Calculations on CsF5FePt (#74) with PBE+U yield a cell parameter a of 6.932 angstrom, a b of 7.616 angstrom and a lattice constant c of 10.88 angstrom.
With PBEsol, we obtain for GeSiO4 (P21/c) (+1.5% uniaxial strain along [001]) a cell parameter a of 5.140 angstrom, a b of 4.288 angstrom, a lattice constant c of 5.195 angstrom, a calculated density of 5.255 g/cc, a mean nearest-neighbor separation of 1.791 angstrom and a shortest Si–X distance (X in the first shell) of 1.757 angstrom.
With PBEsol, we obtain for As2Cl2Li3Nb (#42) (3 GPa) a cell parameter a of 7.504 angstrom, a b of 10.68 angstrom, a lattice constant c of 6.697 angstrom, a calculated density of 4.140 g/cc, a mean nearest-neighbor separation of 2.515 angstrom and an average Nb-site bond length (7 nearest neighbors) of 2.653 angstrom.
Calculations on AlAsGa3P3 (#160) with PBEsol yield a cell parameter a of 3.889 angstrom, a lattice constant c of 38.12 angstrom, a calculated density of 4.030 g/cc and a mean nearest-neighbor separation of 2.366 angstrom.
With PBE, we obtain for Al2BGa3N6 (#156) a cell parameter a of 3.095 angstrom, a lattice constant c of 15.12 angstrom, a calculated density of 4.737 g/cc and a mean nearest-neighbor separation of 1.838 angstrom.
With PBEsol, we obtain for CdMnSSe (R3m) (remark: not the ground state) a cell parameter a of 3.793 angstrom, a lattice constant c of 18.73 angstrom, a calculated density of 5.945 g/cc and a mean nearest-neighbor separation of 2.637 angstrom.
Calculations on orthorhombic NiSi (#62) with PBEsol yield a cell parameter a of 5.116 angstrom, a b of 3.353 angstrom, a lattice constant c of 5.506 angstrom, a calculated density of 6.102 g/cc, a mean nearest-neighbor separation of 2.265 angstrom and a shortest Si–X distance (X in the first shell) of 2.265 angstrom. Experimentally, it has a = 5.18, b = 3.34, c = 5.62 Å (diffraction, on the paper's own axes) and a density of 5.92 g/cm³.
Calculations on HgS (#152) with PBEsol yield a cell parameter a of 3.874 angstrom, a lattice constant c of 9.508 angstrom, a calculated density of 9.380 g/cc, a mean nearest-neighbor separation of 2.659 angstrom, a shortest Hg–X distance (X in the first shell) of 2.659 angstrom and a longest Hg–X distance (X = first-shell neighbor) of 2.876 angstrom. In the lab, HgS (P3121) shows a = 4.14, c = 9.49 Å (cinnabar) and a density of 8.1 g/cm³ (cinnabar).
Calculations on In6AlGaS8 (Amm2) (+1.2% biaxial strain in the (010) plane) with r2SCAN yield a cell parameter a of 11.36 angstrom, a b of 11.55 angstrom, a lattice constant c of 6.365 angstrom, a calculated density of 4.145 g/cc, a mean nearest-neighbor separation of 2.477 angstrom and a shortest Ga–X distance (X in the first shell) of 2.288 angstrom.
With r2SCAN, we obtain for In2SeTe (#123) (6 GPa) a cell parameter a of 3.593 angstrom, a lattice constant c of 7.322 angstrom, a calculated density of 7.663 g/cc, a mean nearest-neighbor separation of 3.098 angstrom, a shortest In–X distance (X in the first shell) of 3.063 angstrom and a longest In–X distance (X = first-shell neighbor) of 3.593 angstrom.
With PBE, we obtain for L10 PtZn (+2% (001) biaxial strain) a cell parameter a of 2.934 angstrom, a lattice constant c of 3.430 angstrom, a calculated density of 14.65 g/cc, a mean nearest-neighbor separation of 2.692 angstrom, a shortest Pt–X distance (X in the first shell) of 2.692 angstrom and a longest Pt–X distance (X = first-shell neighbor) of 2.934 angstrom. Experiment gives unstrained PtZn (P4/mmm) a = 2.864, c = 3.51 Å (diffraction).
With PBE, we obtain for C2NiZr (#62) a cell parameter a of 5.575 angstrom, a b of 4.511 angstrom and a lattice constant c of 6.353 angstrom.